Computed values

compound, space group, system, measured, functional, remark, average volume per atom [A^3/atom]
CoB, "I4₁/amd, no. 141", -, CoB (Pnma): volume = 7.86 Å³/atom (diffraction), HSE06, -, 7.5
CaLa₂MnO₆, "R3̄, no. 148", -, -, HSE06, -, 13.0
LaCoGa2, Cmcm, -, -, r²SCAN, -, 19.6
ScIn₃AlN₅, "R3m, no. 160", -, -, optB86b-vdW, -, 14.5
HT-TiPtGe, Pnma, -, -, PET-OMat-S (machine-learned potential), -, 15.8
Mg₂HgCdSe₄, "P3, no. 143", -, -, PBEsol, -, 27.4
Y₂BiC₂, "I4/mmm, no. 139", -, -, WC, -, 20.0
SrAg₂AuGa₄, "I4/mmm, no. 139", +3.6% uniaxial deformation along [001], -, r²SCAN, -, 21.0
Pb₂MgZnS₄, "Pmm2, no. 25", -, -, SevenNet-0 (machine-learned potential), -, 22.4
LaYSi2O7, C2/m, C2 order with 67% unlike pairs, -, r²SCAN, -, 13.7
Rb₂SiH₅F, "I4mm, no. 107", -, -, r²SCAN, -, 15.2
Rb₂CaMgSb₂, "P4̄m2, no. 115", -, -, PBEsol, -, 36.3
AlCo3Ag, R3m, -, -, r²SCAN, -, 12.8
AgGaClBr₃, "P1, no. 1", -, -, PBEsol, -, 31.2
Mg₄Sn₃GeAs₈, "P1, no. 1", -, -, PBEsol, -, 26.8
La8P2Te4SeS, C2/m, -, -, PET-OMat-S (machine-learned potential), -, 30.5
Sc2InS, P63/mmc, -, -, SG4, -, 20.3
C₅H₄Br₂OS₂, "C2/c, no. 15", -, "volume = 15.00 Å³/atom (100 K, diffraction)", HSE06+D3(BJ), -, 14.8
CsRbK₂Pt₂Te₄, "C2, no. 5", "biaxial ε_∥ = -0.5%, (010) plane", -, PBEsol, -, 33.6
HfZr₅S₆, "P6̄2m, no. 189", -, -, PBEsol, -, 19.1
VAu₂, "Cmcm, no. 63", -3% uniaxial deformation along [100], unstrained VAu2 (Cmcm): volume = 15.93 Å³/atom (diffraction), HSE06, doubtful, 16.9
Pd₅Al, "Pmmn, no. 59", -, -, MACE-MPA-0 (machine-learned potential), -, 15.1
SbInO₃, "Cm, no. 8", -, -, HSE06, -, 15.9
Nb3Zr2W3, Immm, -, -, r²SCAN, -, 18.1
Ti₂TaCr, "P4/mmm, no. 123", -, -, r²SCAN, -, 15.7
Sr₂MgSe₃, "P3̄m1, no. 164", -, -, PET-OMAD-S (machine-learned potential), -, 26.3
ZrSi₂, "Cmcm, no. 63", -, volume = 16.79 Å³/atom (diffraction), r²SCAN, -, 16.8
Cd₅SSeTe₃, "Cm, no. 8", -, -, Stillinger-Weber (force field), -, 30.7
Ca₄BiTe₂Br, "Cmme, no. 67", -, -, r²SCAN, -, 32.4
ordered Mg₀.₅Cd₀.₅S, "P4/mmm, no. 123", pressure: 3 GPa, -, HSE06, -, 18.4
Cu₂MgCl₄, "Aem2, no. 39", -, -, PBEsol, -, 21.6
MgCdZn₄Se₆, "P3m1, no. 156", -0.75% uniaxial deformation along [11̄00], -, PET-OMat-S+D3(BJ) (machine-learned potential), -, 24.1